First-principles data

Calculations on zircon-type holmium orthovanadate with LDA yield an incompressibility of 160 GPa. In experiments on it, the bulk modulus is 143 GPa (powder, high-pressure X-ray diffraction in argon). With BEEF-vdW, we obtain for orthorhombic cobalt monophosphide (space group Pnma) an incompressibility of 185 GPa. Calculations on zinc-blende cadmium(II) sulfide (space group F-43m) with PBE+D3 yield an incompressibility of 59 GPa. In experiments on CdS (hexagonal, P63mc), the bulk modulus is 59 GPa (polycrystal, 293 K). Calculations on HoPO4 (space group I41/amd) with BLYP, Reuss's bound, as under hydrostatic pressure yield an incompressibility of 126 GPa. Measurements on it find a bulk modulus of 152 GPa (zircon, single crystal, 300 K, high-pressure single-crystal XRD). Calculations on CaF2 (space group Fm-3m) with MS2 yield an incompressibility of 86 GPa. Measurements on it find a bulk modulus of 82.7 GPa (cubic, single crystal). Calculations on rock-salt lithium bromide with HSE06+D3 yield an incompressibility of 32 GPa. Measurements on it find a bulk modulus of 23.52 GPa (NaCl structure, ultrasonic). With optB88-vdW, we obtain for 1T-titanium diselenide (space group P-3m1) an incompressibility of 36 GPa. With B3LYP, we obtain for Eu (space group Im-3m) an incompressibility of 12 GPa. In experiments on Eu (bcc, Im-3m), the bulk modulus is 8.3 GPa (300 K). Calculations on fcc palladium hydride with PBE0 yield an incompressibility of 188 GPa. Measurements on PdH (Fm-3m) find a bulk modulus of 130 GPa (298 K, DAC XRD compression). With revPBE, we obtain for NaCl-type barium monoxide an incompressibility of 63 GPa. In experiments on it, the bulk modulus is 70.7 GPa (298 K, adiabatic). With PET-OMAD, Reuss's bound at 300 K, on a structure that the potential relaxed and DFT didn't, we obtain for rock-salt yttrium monosulfide an incompressibility of 93 GPa. When it is measured, the bulk modulus is 93 GPa (powder, high-pressure energy-dispersive XRD). Calculations on scheelite hafnium germanate (structure from r2SCAN relaxation) with RPA yield an incompressibility of 246 GPa. Measurements on HfGeO4 (I41/a) find a bulk modulus of 242 GPa (high-pressure angle-dispersive powder X-ray diffraction). Calculations on cubic La3S4 (space group I-43d) with LDA yield an incompressibility of 92 GPa. When La3S4 (I-43d) is measured, the bulk modulus is 74 GPa. With optB86b-vdW, we obtain for B2 TiNi (space group Pm-3m) an incompressibility of 171 GPa. Experimentally, it has a bulk modulus of 140 GPa (B2). With BLYP, we obtain for geikielite (MgTiO3) (space group R-3) an incompressibility of 152 GPa. When MgTiO3 (R-3) is measured, the bulk modulus is 161 GPa (single crystal, high-pressure single-crystal X-ray diffraction). Calculations on defect stannite HgIn2Te4 with revTPSS yield an incompressibility of 24 GPa. In the lab, it shows a bulk modulus of 29.9 GPa (defect stannite, single crystal, ultrasonic pulse superposition).